{"formula": "monoclinic NbC2O4", "sg": "No. 8", "xc": "r2SCAN+rVV10", "remark": "without LO-TO splitting", "top zone-centre optical mode [cm⁻¹]": 1833}
{"formula": "cubic PtBa2Te", "sg": "No. 225", "xc": "r2SCAN+rVV10", "remark": "without LO-TO splitting", "top zone-centre optical mode [cm⁻¹]": 107}
{"formula": "CaMgTi2O6", "sg": "R3", "xc": "r2SCAN", "remark": "without LO-TO splitting", "top zone-centre optical mode [cm⁻¹]": 814}
{"formula": "trigonal K3Nb3O12B2", "sg": "No. 157", "xc": "r2SCAN+rVV10", "remark": "without LO-TO splitting", "top zone-centre optical mode [cm⁻¹]": 1333}
{"formula": "monoclinic GaCsSe3", "sg": "No. 14", "xc": "r2SCAN+rVV10", "remark": "without LO-TO splitting", "top zone-centre optical mode [cm⁻¹]": 276}
{"formula": "Na3YCl6", "sg": "R-3", "xc": "r2SCAN+rVV10", "remark": "without LO-TO splitting", "top zone-centre optical mode [cm⁻¹]": 267}
{"formula": "trigonal TiOF2 (titanyl fluoride)", "sg": "No. 152", "xc": "r2SCAN", "remark": "without LO-TO splitting", "top zone-centre optical mode [cm⁻¹]": 933}
{"formula": "tetragonal ZnCdSi2As4", "sg": "No. 82", "xc": "r2SCAN+rVV10", "remark": "without LO-TO splitting", "top zone-centre optical mode [cm⁻¹]": 399}
{"formula": "LiSbS2", "sg": "Cmc21", "xc": "r2SCAN+rVV10", "remark": "without LO-TO splitting", "top zone-centre optical mode [cm⁻¹]": 339}
{"formula": "hexagonal CsZnSbS3O12", "sg": "No. 173", "xc": "r2SCAN", "remark": "without LO-TO splitting", "top zone-centre optical mode [cm⁻¹]": 1266}
{"formula": "trigonal Cs2HfF6 (caesium hexafluorohafnate)", "sg": "No. 164", "xc": "r2SCAN+rVV10", "remark": "without LO-TO splitting", "top zone-centre optical mode [cm⁻¹]": 586}
{"formula": "B2 thallium monochloride", "xc": "r2SCAN", "remark": "without LO-TO splitting", "top zone-centre optical mode [cm⁻¹]": 46, "measured": "zone-centre TO phonon 63.7 cm⁻¹ (single crystal, 298 K)"}
{"formula": "monoclinic Cd3KCsO4", "sg": "No. 8", "xc": "r2SCAN", "remark": "without LO-TO splitting", "top zone-centre optical mode [cm⁻¹]": 545}
{"formula": "MgF2", "sg": "I4/m", "xc": "r2SCAN", "remark": "without LO-TO splitting", "top zone-centre optical mode [cm⁻¹]": 568, "measured": "MgF2 (P42/mnm): highest zone-centre phonon 515 cm⁻¹ (polarized Raman scattering at room temperature)"}
{"formula": "tetragonal CdLi2SiO4", "sg": "No. 121", "xc": "r2SCAN", "remark": "without LO-TO splitting", "top zone-centre optical mode [cm⁻¹]": 876}
{"formula": "alpha-cadmium diphosphide", "xc": "r2SCAN+rVV10", "remark": "without LO-TO splitting", "top zone-centre optical mode [cm⁻¹]": 467, "measured": "CdP2 (P43212): highest zone-centre phonon 465.7 cm⁻¹ (single crystal, infrared reflectance)"}
{"formula": "trigonal CsBiMo2O8 (cesium bismuth double molybdate)", "sg": "No. 164", "xc": "r2SCAN", "remark": "without LO-TO splitting", "top zone-centre optical mode [cm⁻¹]": 960}
{"formula": "trigonal Pb2CaS3", "sg": "No. 164", "xc": "r2SCAN", "remark": "without LO-TO splitting", "top zone-centre optical mode [cm⁻¹]": 268}
{"formula": "SD-Li2PO2N", "xc": "r2SCAN", "remark": "without LO-TO splitting", "top zone-centre optical mode [cm⁻¹]": 1108}
{"formula": "tetragonal Zr3GeO8", "sg": "No. 121", "xc": "r2SCAN", "remark": "without LO-TO splitting", "top zone-centre optical mode [cm⁻¹]": 763}
{"formula": "monoclinic CaNa2B2O5", "sg": "No. 5", "xc": "r2SCAN", "remark": "without LO-TO splitting", "top zone-centre optical mode [cm⁻¹]": 1373}
{"formula": "PbIF", "sg": "P4/nmm", "xc": "HSE06+D3", "remark": "without LO-TO splitting", "top zone-centre optical mode [cm⁻¹]": 265}
{"formula": "rhombohedral ScTlO2", "sg": "No. 166", "xc": "r2SCAN", "remark": "without LO-TO splitting", "top zone-centre optical mode [cm⁻¹]": 516}
{"formula": "CaUO4", "sg": "R-3m", "xc": "r2SCAN", "remark": "without LO-TO splitting", "top zone-centre optical mode [cm⁻¹]": 690, "measured": "highest zone-centre phonon 696 cm⁻¹ (Raman spectroscopy)"}